Q: What does DFT-PBEsol give for a Te substitutional on Sc in scheelite-type ScVO4 [I41/a, no. 88] (1 in 10)?
A: The total spin magnetic moment of the cell is 1 Bohr magnetons and the maximum local spin moment is 0.117 Bohr magnetons.

Q: What does SCAN give for a neutral O vacancy defect (site 4 of 4) in MgO8Cl2 [P21/c, no. 14] (44-atom cell)?
A: The calculated largest gap near EF is 5.636 eV and the calculated energy separation between the highest filled and lowest empty states is 5.636 eV.

Task: estimate the DFT-r2SCAN result for a neutral Pd vacancy defect in TaPd [P4/mmm, no. 123] (32-atom cell).
Answer: average displacement of first-nearest-neighbor atoms away from the defect site -0.027 angstrom and maximum displacement of a host atom from its unrelaxed position 0.042 angstrom

Q: What does HISS give for a two-dimensional (2D) nanosheet of Bi5SbSe2Te7 [Cm, no. 8] (1 layer)?
A: The calculated minimum direct band gap is 1.581 eV.

Task: estimate the HSE12 result for the (100) face of TaPt5 [Cmmm, no. 65] (9.8 Å film).
Answer: D(E) averaged from about 0.2 eV below to about 0.2 eV above EF 0.489 states/eV per atom

Q: What does BEEF-vdW give for the (110) face of NaCl-type ScSe (9.5 Å film)?
A: The D(E) averaged from about 0.2 eV below to about 0.2 eV above EF is 0.838 states/eV per atom.

Task: estimate the DFT-r2SCAN result for the (10-10) face of ordered PbSnSe0.5Te1.5 [R-3m, no. 166] (5.1 Å film).
Answer: conduction band minimum below the vacuum level 4.07 eV

Task: estimate the DFT-PBEsol result for a neutral Co vacancy (site 3 of 3) in La2Co3NiSi4 [P-4m2] (30-atom cell).
Answer: D(E) averaged from about 0.4 eV below to about 0.4 eV above EF 0.801 states/eV per atom, DOS spin polarization near EF 1.21 %, total spin magnetic moment of the cell 1.171 Bohr magnetons and maximum local spin moment 0.387 Bohr magnetons

Task: estimate the PET-OMat-S (machine-learned potential) result for LiCuIn4AsPS4 [Pmn21, no. 31].
Answer: atomic volume 24.2 A^3/atom

Task: estimate the DFT-PBEsol result for InGa2B2N5 [P1, no. 1] (remark: doubtful: it relaxed to a cell whose proportions differ from the given one's by over 8%).
Answer: formation energy referenced to the Cm phases of InGa4N5 and InB4N5 90.45 meV/atom and directionally averaged hole effective mass (harmonic mean) 1.177 m_0

Q: What does vdW-DF-C09 give for the (010) face of ordered Sc0.75Al0.25N [Pmmn, no. 59] (11.1 Å film)?
A: The conduction band minimum below the vacuum level is 3.33 eV.

Q: What does rigid-ion Morse (force field) give for ordered Ba0.75Ca0.25O [Pm-3m, no. 221]?
A: The atomic volume is 19.2 A^3/atom.

Q: What does DFT-r2SCAN give for a neutral S vacancy (site 4 of 6) in Zn7S6Se [R3m] (42-atom cell, from the pure elements)?
A: The E_form is 4.14 eV.

Q: What does DFT-r2SCAN give for TaMoGe2Si2 [Amm2, no. 38]?
A: The unit-cell edge length a is 4.659 angstrom, the cell length b is 4.671 angstrom, the cell length c is 8.135 angstrom, the mass per unit volume is 8.972 g/cm3, the mean nearest-neighbour distance is 2.674 angstrom and the mean separation ⟨d⟩ between tantalum and its 10 closest neighbors is 2.697 angstrom.

Task: estimate the r2SCAN+D3(BJ) result for a neutral N vacancy defect (site 1 of 2) in Sc10Ge4N3 [I4/mmm, no. 139] (34-atom cell).
Answer: D(E) averaged from about 0.4 eV below to about 0.4 eV above EF 0.674 states/eV per atom

Task: estimate the DFT-r2SCAN result for a neutral Ru-on-Si antisite defect (next to 3 Ru and 6 Ta) in TaRuSi [P21/m, no. 11] (36-atom cell).
Answer: D(E) averaged from about 0.4 eV below to about 0.4 eV above EF 0.595 states/eV per atom

Task: estimate the HSE06+D3(BJ) result for MgSc2Br6 [C2/m, no. 12].
Answer: D(E) averaged from about 0.2 eV below to about 0.2 eV above EF 0.474 states/eV per atom

Task: estimate the DFT-HSE06 result for the (110) face of ScPd5Zn4 [P4/mmm, no. 123] (6.7 Å film).
Answer: D(E) averaged from about 0.2 eV below to about 0.2 eV above EF 0.280 states/eV per atom

Task: estimate the mTASK result for a neutral P vacancy defect in CrVO4-type AlPO4 (48-atom cell).
Answer: calculated largest gap near EF 4.147 eV and calculated energy separation between the highest filled and lowest empty states 2.654 eV
In experiments on undoped AlPO4 (phase not stated), the optical gap is 8.1 eV.

Task: estimate the r2SCAN+SOC result for Ta4CoP [I422, no. 97].
Answer: D(E) averaged from about 0.4 eV below to about 0.4 eV above EF 0.561 states/eV per atom

Q: What does DFT-PBEsol give for the (001) face of LiPoO2Br [P21/m, no. 11] (14.3 Å film)?
A: The conduction band minimum below the vacuum level is 4.06 eV.

Task: estimate the DFT-r2SCAN result for BaMg6Al2 [P4/mmm].
Answer: D(E) averaged from about 0.4 eV below to about 0.4 eV above EF 0.389 states/eV per atom

Task: estimate the DFT (LDA) result for a Zr substitutional on Cu in 2H-CuAlO2 (1 in 8) (remark: doubtful: it includes the strain energy of another functional's geometry).
Answer: substitution energy E_sub 0.31 eV

Q: What does DFT-r2SCAN give for YSc3In2N6 [P2/m]?
A: The unit-cell edge length a is 5.702 angstrom, the cell length b is 3.276 angstrom and the cell length c is 7.980 angstrom.

Task: estimate the DFT-PBEsol result for Fe2SN3 [Pm, no. 6].
Answer: ⟨dNN⟩ for N 1.438 angstrom and ⟨dNN⟩ for S 1.640 angstrom

Q: What does HSE06+D3(BJ) give for WSSe [Pnma]?
A: The calculated largest gap near EF is 1.541 eV and the calculated energy separation between the highest filled and lowest empty states is 1.541 eV.
In the lab, WSSe (P3m1) shows an optical gap of 1.9 eV (film, 1 layer, 0 K, photoluminescence).

Task: estimate the PBEsol+DMFT result for the (11-20) face of V2S3 [R-3c, no. 167] (8.4 Å film).
Answer: largest long-lived d-shell local moment in the paramagnetic state 1.873 Bohr magnetons and maximum short-time (τ = 0) d-shell moment 2.403 Bohr magnetons

Q: What does PET-OMat-S (machine-learned potential) give for Mg3TiNi4 [P4/mmm, no. 123]?
A: The arithmetic mean of the Voigt and Reuss shear moduli is 40.87 GPa, the aggregate Young's modulus Y (VRH) is 107.5 GPa, the elastic constant C11 is 130.7 GPa, the elastic constant C12 is 80.88 GPa, the elastic constant C13 is 84.67 GPa and the elastic constant C33 is 113.2 GPa.

Task: estimate the BEEF-vdW result for the (11-20) face of CoNiAl6 [R3m, no. 160] (6.9 Å film).
Answer: work function Φ 4.34 eV

Task: estimate the r2SCAN+rVV10 result for AuCoF6 [P-1, no. 2].
Answer: atomic volume 12.9 A^3/atom

Task: estimate the DFT-PBEsol result for the (001) face of Cu6Zn5Ge [P2/m, no. 10] (6.4 Å film).
Answer: work function Φ 4.84 eV

Q: What does DFT-HSE06 give for the (100) face of Cs2HfCl4Br2 [C2/m, no. 12] (19.1 Å film)?
A: The ionization energy is 6.94 eV.